GGA-PBEsol run on Ruddlesden-Popper Sr₂TiO₄ (space group I4/mmm), under biaxial strain of +1.5% in the (001) plane (remark: doubtful) finished: low-frequency dielectric constant = 248.1; vs lab value: unstrained Sr2TiO4 (Ruddlesden-Popper n=1, I4/mmm): static permittivity 37.4 (ceramic, 300 K, dielectric measurement)
r2SCAN+D3(BJ) run on CaCdC2O6 (space group R-3) finished: low-frequency dielectric constant = 9.2
GGA-PBEsol run on ferroelectric orthorhombic ZrO₂ finished: low-frequency dielectric constant = 25.9; vs lab value: ZrO2 (phase not stated): static permittivity 25
GGA-PBEsol run on Ca2SbH (space group P4/nmm) (remark: doubtful) finished: low-frequency dielectric constant = 17.7
GGA-PBEsol run on GaAl3As4 (space group R3m), -3% biaxial strain in the (0001) plane finished: low-frequency dielectric constant = 12.1
GGA-PBEsol run on H-type La2Si2O7 (space group P-1), +1.6% uniaxial strain along [010], other dimensions held finished: low-frequency dielectric constant = 15.6
GGA-PBEsol run on H₈NC₃Cl (space group P2₁/c), uniaxially strained by -1.2% along [010] finished: low-frequency dielectric constant = 4.1
GGA-PBEsol run on rhombohedral KNbO₃ (space group R3m) finished: low-frequency dielectric constant = 44.7; vs lab value: KNbO3 (Amm2): static permittivity 1000 (single crystal, component paired with r42)
r²SCAN run on K₂InBiI₆ (space group R3) finished: low-frequency dielectric constant = 18.7
GGA-PBEsol run on Na₂MgSnS₄ (space group I4̄2m) finished: low-frequency dielectric constant = 14.5
GGA-PBEsol run on NaGaW₂O₈ (space group P3̄m1) finished: low-frequency dielectric constant = 8.0
GGA-PBEsol run on Na2AgF3 (space group P-3m1) finished: low-frequency dielectric constant = 7.8
GGA-PBEsol run on Zn₃S₂Se (space group P6₃mc), under 8 GPa finished: low-frequency dielectric constant = 8.4
GGA-PBEsol run on HfZr₂TiO₈ (space group C222), under biaxial strain of +3% in the (010) plane (remark: doubtful) finished: low-frequency dielectric constant = 54.0
GGA-PBEsol run on Cs2SiF6 (space group Fm-3m), on the lattice of Cs2GeF6 finished: low-frequency dielectric constant = 6.4
GGA-PBEsol run on MgTiN₂ (space group I4̄2d) finished: low-frequency dielectric constant = 12.9
r²SCAN run on SiO₂ (space group P2₁/c) finished: low-frequency dielectric constant = 4.5; vs lab value: SiO2 (amorphous, fused quartz): static permittivity 3.78 (at 1 kHz)
N12 run on Li₄UO₅ (space group I4/m), under biaxial strain of +2.25% in the (001) plane finished: low-frequency dielectric constant = 17.2
r2SCAN+D3(BJ) run on dolomite (CaMgC₂O₆) finished: low-frequency dielectric constant = 7.4; vs lab value: static permittivity 7.7 (dolomite, mineral, radio to microwave frequency)
GGA-PBEsol run on Ba2SrUO6 (space group R-3) finished: low-frequency dielectric constant = 23.7
GGA-PBEsol run on SrCdSSe (space group R3m) finished: low-frequency dielectric constant = 18.6
GGA-PBEsol run on RbReO₄ (space group I4₁/a), under biaxial strain of +3% in the (100) plane finished: low-frequency dielectric constant = 5.7
GGA-PBEsol run on beta-Li₃PO₄ (space group Pmn2₁), uniaxially strained by -2% along [100] finished: low-frequency dielectric constant = 5.4
GGA-PBEsol run on LiAgAlInS₄ (space group I4̄) finished: low-frequency dielectric constant = 8.4